Simulation summary

Within DFT-r2SCAN, the barium calcium fluoride BaCaF4 [No. 123] is found to have a volume of 16.5 Å³ per atom.
Within DFT-r2SCAN, Ni17S18 [R-3m] is found to have a volume of 14.2 Å³ per atom. Measurements on Ni17S18 (P3121) find a volume of 13.97 Å³/atom (diffraction).
Within DFT-r2SCAN, the vanadium cobalt phosphide VCoP [No. 11] is found to have a volume of 11.4 Å³ per atom.
Within r²SCAN+rVV10, the barium copper plutonium selenide Ba2Cu2PuSe5 [No. 12] is found to have a volume of 25.7 Å³ per atom.
the calcium copper fluoride CaCu2F9 [No. 150] was studied in DFT-r2SCAN, where its volume equals 12.5 Å³ per atom.
the cesium rubidium aluminum antimonide CsRb2AlSb2 [No. 72] was studied in r²SCAN+rVV10, where its volume equals 41.9 Å³ per atom.
Within DFT-r2SCAN, LiGeS [P-3m1] is found to have a volume of 20.2 Å³ per atom.
NbMnAs [Pnma] was studied in DFT-r2SCAN, where its volume equals 15.0 Å³ per atom.